{"compound": "Si2Ta2Ti", "space_group": "No. 127", "method": "DFT (PBEsol)", "average volume per atom [Å³/atom]": 15.2}
{"compound": "AuCuLa2", "space_group": "No. 6", "method": "hybrid DFT (HSE06)", "computed band gap Eg [eV]": 0.00}
{"compound": "CsKNaAu3Bi2", "space_group": "R3m", "method": "DFT (r2SCAN)", "average volume per atom [Å³/atom]": 31.5}
{"compound": "Pd2V", "space_group": "No. 63", "system": "cell parameters taken from VCu2", "method": "v2-sregTM", "electronic density of states near the Fermi level (within about 0.2 eV) [states/eV per atom]": 0.879}
{"compound": "CLaLuN2O2", "space_group": "No. 156", "method": "DFT (PBEsol)", "Voigt–Reuss–Hill shear modulus [GPa]": 25.04, "Young's modulus (Voigt–Reuss–Hill average) [GPa]": 70.22, "elastic tensor component C11 [GPa]": 166.0, "elastic tensor component C12 [GPa]": 94.88, "elastic tensor component C13 [GPa]": 86.78}
{"compound": "Ba3O4Pt", "space_group": "No. 139", "method": "DFT (r2SCAN)", "remark": "without LO-TO splitting", "maximum zone-center phonon frequency (no LO-TO splitting) [cm⁻¹]": 625}
{"compound": "ordered Cs0.4Na0.6H", "space_group": "No. 12", "method": "hybrid DFT (HSE06)", "remark": "doubtful", "orientationally averaged effective hole mass (harmonic average) [m0]": 1.586}
{"compound": "ordered Sn0.5Ge0.5S0.5Se0.5", "space_group": "No. 160", "method": "MACE-MPA-0 (machine-learned potential)", "average volume per atom [Å³/atom]": 24.6}
{"compound": "C3In2N6", "space_group": "No. 12", "method": "DFT (r2SCAN)", "low-frequency dielectric constant": 28.6}
{"compound": "PdSiS3", "space_group": "C2/m", "system": "-2.25% uniaxial strain along [010]", "method": "DFT-LDA", "strain energy [meV/atom]": 4.347, "uniaxial tensile stress (negative in compression) [GPa]": -3.189}
{"compound": "BiInS3", "space_group": "No. 36", "method": "rVV10", "average volume per atom [Å³/atom]": 25.9}
{"compound": "Pt3S3Se2Te", "space_group": "No. 156", "method": "HSE06+D3(BJ)", "average volume per atom [Å³/atom]": 18.3}
{"compound": "MnSn", "space_group": "P213", "method": "DFT (r2SCAN)", "magnetic moment per atom [μ_B/atom]": 1.77}
{"compound": "W5Mo3", "space_group": "Pm", "method": "hybrid DFT (HSE06)", "remark": "doubtful: it includes the strain energy of another functional's geometry", "E_f [eV atom⁻¹]": 0.14}
{"compound": "S4SnZn2", "space_group": "No. 82", "method": "hybrid DFT (HSE06)", "remark": "without LO-TO splitting", "maximum zone-center phonon frequency (no LO-TO splitting) [cm⁻¹]": 362}
{"compound": "AlIn2Sc3", "space_group": "No. 123", "method": "hybrid DFT (HSE06)", "computed band gap Eg [eV]": 0.00}
{"compound": "Cs2I4Se", "space_group": "No. 139", "system": "ε_biax = +2.4% in the (001) plane", "method": "DFT (r2SCAN)", "strain energy [meV/atom]": 2.141, "mean in-plane stress σ∥ (positive = tensile) [GPa]": 0.251}
{"compound": "Cd2CuGaS4", "space_group": "No. 82", "system": "cell parameters taken from CuHg2GaS4", "method": "PET-OMAD-S (machine-learned potential)", "remark": "without LO-TO splitting", "maximum zone-center phonon frequency (no LO-TO splitting) [cm⁻¹]": 331}
{"compound": "S2Se3TeV3", "space_group": "No. 8", "method": "rVV10", "electronic density of states near the Fermi level (within about 0.2 eV) [states/eV per atom]": 0.477, "spin polarisation near the Fermi level [%]": -58.96, "maximum local spin moment [Bohr magnetons]": 0.791}
{"compound": "CaMgTe2", "space_group": "No. 166", "method": "DFT (PBEsol)", "conduction-band effective mass [m0]": 0.32}
{"compound": "Al3PO7", "space_group": "R3m", "method": "DD-RSH-CAM", "computed band gap Eg [eV]": 9.95}
{"compound": "Cu3RuY4", "space_group": "No. 123", "method": "DFT (r2SCAN)", "E_f [eV atom⁻¹]": -0.29}
{"compound": "MoNb3S8", "space_group": "No. 160", "system": "ε_biax = +1.5% in the (0001) plane", "method": "r²SCAN+D3(BJ)", "average volume per atom [Å³/atom]": 19.4}
{"compound": "rocksalt LaSe", "observed": "bulk modulus 74 GPa (powder, synchrotron X-ray diffraction in a diamond anvil cell)", "method": "DFT (PBEsol)", "K0 [GPa]": 78}
{"compound": "AlCuTi2", "space_group": "No. 38", "system": "cell parameters taken from Sc2CuAl", "method": "hybrid DFT (HSE06)", "electronic density of states near the Fermi level (within about 0.2 eV) [states/eV per atom]": 0.923, "Fermi velocity averaged over the Fermi surface [10⁵ m/s]": 2.799}
{"compound": "InNSn3", "space_group": "No. 221", "method": "DFT (PBEsol)", "electronic density of states near the Fermi level (within about 0.2 eV) [states/eV per atom]": 0.474}
{"compound": "LaO6PtSb", "space_group": "No. 149", "system": "ε_biax = -1.6% in the (0001) plane", "method": "DFT (r2SCAN)", "lattice parameter along the a axis [angstrom]": 5.189, "c-axis length [angstrom]": 5.319, "density ρ [g cm⁻³]": 7.386, "mean NN distance [angstrom]": 2.041, "minimum distance from O to its nearest neighbors [angstrom]": 1.989, "maximum first-shell bond length around oxygen [angstrom]": 2.007}
{"compound": "BaMgSe4Zr", "space_group": "No. 125", "system": "+2.4% biaxial (001) strain at constant perpendicular cell length", "method": "hybrid DFT (HSE06)", "remark": "without LO-TO splitting", "maximum zone-center phonon frequency (no LO-TO splitting) [cm⁻¹]": 333}
{"compound": "FeB-type HfSi", "method": "r²SCAN-L", "computed band gap Eg [eV]": 0.00}
{"compound": "NiPdZr4", "space_group": "No. 97", "method": "hybrid DFT (HSE06)", "electronic density of states near the Fermi level (within about 0.2 eV) [states/eV per atom]": 0.726}
{"compound": "B2Ga2Ta3", "space_group": "No. 71", "method": "hybrid DFT (HSE06)", "average volume per atom [Å³/atom]": 13.1}
{"compound": "BGaTi", "space_group": "No. 187", "system": "ε_biax = -1% in the (0001) plane", "method": "MACE-MPA-0 (machine-learned potential)", "lowest q = 0 optical phonon frequency ν_opt (minus sign if imaginary) [cm⁻¹]": 119.4}